Computed values

Crystal  Symmetry  Functional  Result  experiment
hexagonal WB4  P63/mmc  r2SCAN  formation energy from the elements -0.24 eV atom⁻¹  -
tetragonal KRh2As2  I4/mmm  r2SCAN  average volume per atom 21.4 Å3/atom  -
chalcocyanite (CuSO4)  -  r2SCAN  calculated smallest direct band-gap energy Eg,dir 1.28 eV  -
orthorhombic Sr2Pd3  Cmce  r2SCAN  volumetric mass density 7.01 g cm⁻³; energy relative to competing phases -6 meV atom⁻¹; cohesive energy 3.82 eV atom⁻¹; total DOS at the Fermi energy 0.22 per eV per atom  -
orthorhombic AlAsO4  Pbcn  r2SCAN  average volume per atom 8.7 Å3/atom  AlAsO4 (P3121): volume 13.61 Å³/atom (173 K, diffraction)
orthorhombic Sr2Pd5Zn4  Fmmm  r2SCAN  average volume per atom 19.5 Å3/atom  -